Computed values

HSE06+BSE gives sinoite (disilicon dinitride oxide) (shear strain of +2.4% between the [100] and [001] directions) an E_b (lowest direct exciton) of 0.516 eV and a n_BSE(589 nm) of 1.860. Experimentally, unstrained Si2N2O (sinoite, Cmc21) has a refractive index of 1.855 (at 589 nm, greatest principal value).

r2SCAN gives brownmillerite barium indate ([010] axis strained uniaxially by -2%) (remark: doubtful) a hole effective mass (harmonic mean over directions) of 0.692 m_e.

r2SCAN gives VRbCl₆ (space group C2/m) a lattice parameter along the a axis of 9.873 Å, a b lattice parameter of 7.045 Å, a lattice parameter c of 8.140 Å, a mass density of 2.491 g cm⁻³, an average nearest-neighbor distance of 2.410 Å and a ∠(a, c) of the conventional cell of 124.7 deg.

r2SCAN+SOC gives Y4Sn3Si5 (space group C2) an electronic DOS in a window of about ±0.4 eV centered on the Fermi energy of 0.386 states/eV per atom.

PET-OMat-S (machine-learned potential) gives CoMg₄STe₄ (space group I-4) a bulk modulus B_0 of 40 GPa.

N12 gives SnPt₆Co (space group P4/mmm) ((001) plane strained biaxially by -1%) an atomic volume of 15.1 Å^3/atom.

PBEsol+SOC gives Al₂NiIr₂MnNb₂ (space group P-4m2) an electronic DOS in a window of about ±0.2 eV centered on the Fermi energy of 0.578 states/eV per atom.

PET-OMat-S (machine-learned potential) gives VRu2HfN4 (space group P3m1) (remark: without LO-TO splitting) an ω_max(Γ) of 597 cm-1.

PBEsol gives hexagonal WO3 (space group P6/mmm) (+1% biaxial strain in the (11-20) plane) an E_strain of 4.293 meV atom⁻¹ and a mean in-plane stress σ_∥ (positive = tensile) of 4.829 GPa.

PET-OMAD-S (machine-learned potential) gives InB₃N₄ (space group Amm2) ((010) plane strained biaxially by +1.5%) an atomic volume of 9.9 Å^3/atom.

PBEsol gives AlPt₃ (space group Pm-3m) a calculated band gap of 0.00 eV.

PBEsol predicts that SnCu₅ (space group Cmmm) (under 4 GPa pressure) has an electronic DOS in a window of about ±0.2 eV centered on the Fermi energy of 0.280 states/eV per atom.

r2SCAN predicts that Pb₇S₃Se₃Te (space group R3m) ((0001) plane strained biaxially by +2%) has an E_strain of 5.198 meV atom⁻¹ and a mean in-plane stress σ_∥ (positive = tensile) of 1.447 GPa.

r2SCAN gives BeCd₃S₂Te₂ (space group Pm) a calculated direct band gap of 0.826 eV.

PBEsol predicts that Ni5Sn (space group C2/m) (spins alternating (010) planes) has an electronic DOS in a window of about ±0.4 eV centered on the Fermi energy of 1.478 states/eV per atom, a largest single-site spin moment (m_max) of 0.000 μ_B and an energy with respect to the ferromagnetically initialized state of 0.77 meV per Ni atom.

MACE-MPA-0 (machine-learned potential) predicts that Al₆Ba₄O₁₂Te (space group I-43m) has a polycrystalline P-wave velocity of 6.007 km/s, a polycrystalline transverse sound velocity of 3.254 km/s and a Debye temperature from elastic wave velocities of 398.7 K.

MACE-MPA-0 (machine-learned potential) gives Au₂BeGeSe₄ (space group Ama2) an E_f of -0.17 eV per atom.

r2SCAN predicts that Bi₂WO₆ (BWO) (space group C2/m) ((100) plane strained biaxially by -2%) has a lattice parameter along the a axis of 16.55 Å, a b lattice parameter of 3.742 Å, a lattice parameter c of 8.089 Å, a mass density of 9.438 g cm⁻³, an average nearest-neighbor distance of 2.044 Å and a shortest Bi–neighbor distance in the first coordination shell of 2.284 Å. When unstrained Bi2WO6 (Pca21) is measured, the density is 9.5 g/cm³.

BEEF-vdW gives SnRh (space group P2₁3) (under 1.5 GPa pressure) an atomic volume of 17.7 Å^3/atom. Experimentally, SnRh (P213) at ambient pressure has a volume of 16.92 Å³/atom (diffraction).

PBEsol predicts that InPdSr (space group P-62m) has an E_f of -0.63 eV per atom.

SevenNet-0 (machine-learned potential) predicts that ZnCa₂NSb (space group P2₁/m) has an isotropic shear modulus μ (Hill approximation) of 16.40 GPa, a polycrystalline Young's modulus (Hill) of 43.61 GPa, a polycrystalline Poisson's ratio ν (Hill average) of 0.329, a polycrystalline P-wave velocity of 3.919 km/s, a polycrystalline transverse sound velocity of 1.977 km/s and a Debye temperature from elastic wave velocities of 234.6 K.

v2-sregTM predicts that BaSiBi2 (space group Cmcm) (remark: doubtful) has an electronic DOS in a window of about ±0.2 eV centered on the Fermi energy of 0.404 states/eV per atom.

TPSS predicts that AlZrHf (space group P6₃/mmc) has an electronic DOS in a window of about ±0.2 eV centered on the Fermi energy of 0.937 states/eV per atom.

evGW0@r2SCAN predicts that Al₂Ba₂O₅ (space group Immm) has a calculated band gap of 4.81 eV.